| Formula | Space group | Functional | Remark | Formation energy [eV/atom] | experiment |
|---|---|---|---|---|---|
| Cu6GeLi | #187 | MACE-MPA-0 (machine-learned potential) | - | -0.03 | - |
| BiGe2Mg2P3 | #5 | DFT-r2SCAN | - | -0.25 | - |
| BeOsSi | #107 | RPA@r2SCAN | - | -0.47 | - |
| In2Ir | #140 | DFT-PBEsol | - | -0.15 | - |
| CdCu2Sr | #166 | DFT (LDA) | doubtful: it includes the strain energy of another functional's geometry | -0.07 | - |
| BiN3Nb3Ta | #8 | DFT-PBEsol | - | -0.60 | - |
| ZrSi2C3 | Pmm2 | DFT-HSE06 | - | -0.05 | - |
| Au3CsRb2Sb2 | #166 | DFT-PBEsol | - | -0.43 | - |
| SiV6W | #200 | PET-OMat-S (machine-learned potential) | - | -0.22 | - |
| ScZn2 | Cmmm | PET-MAD-S 1.6 (machine-learned potential) | - | -0.43 | - |
| HfMoTe6Zr | #156 | BEEF-vdW | - | -0.53 | - |
| BeHg3Se2Te2 | #25 | DFT (LDA) | doubtful: it includes the strain energy of another functional's geometry | -0.21 | - |
| Be2Cd2HgSe5 | #160 | DFT-r2SCAN | - | -0.60 | - |
| Au2PSe4 | #121 | DFT-HSE06 | doubtful: it includes the strain energy of another functional's geometry | 0.04 | - |
| MoNb2W | #216 | PET-OMAD-S (machine-learned potential) | - | -0.06 | - |
| C2CsKPd | #156 | DFT-HSE06 | - | -0.04 | - |
| Cu4Rh | #139 | PET-MAD-S 1.6 (machine-learned potential) | - | 0.05 | - |
| SrTl2Sb2 | R-3m | PET-OMat-S (machine-learned potential) | - | -0.32 | - |
| BaMgAg2In2 | P-3m1 | SG4 | - | -0.28 | - |
| C2HfN2Ti3 | #65 | DFT-PBEsol | - | -1.42 | - |
| Ba2Bi2O2S2Te | #12 | DFT-HSE06 | - | -1.52 | - |
| BPtRh2Y | #123 | DFT-HSE06 | doubtful: it includes the strain energy of another functional's geometry | -1.06 | - |
| Al2TaTi | #47 | DFT-PBEsol | - | -0.32 | - |
| BaPdSn3 | #107 | DFT (LDA) | doubtful: it includes the strain energy of another functional's geometry | -0.69 | - |
| B11 AgTi | #129 | revTPSS | doubtful: it includes the strain energy of another functional's geometry | -0.07 | formation enthalpy = -3.199 kJ/mol (powder, direct synthesis calorimetry) |
| As2GaIn5Sb4 | #5 | PET-OMAD-S (machine-learned potential) | - | -0.11 | - |
| CuGaHf4 | #97 | DFT-r2SCAN | - | -0.26 | - |
| AgMgZr4 | #123 | SevenNet-l3i5 (machine-learned potential) | - | -0.05 | - |
| cubic antiperovskite Sr3GeO | Pm-3m | SOGGA | - | -1.43 | - |
| N3TiW2 | #155 | DFT-PBEsol | - | -0.97 | - |
| LaScZn4 | #191 | DFT-HSE06 | - | -0.39 | - |
| In2Al2As3Sb | Pmm2 | PET-OMat-S (machine-learned potential) | - | -0.27 | - |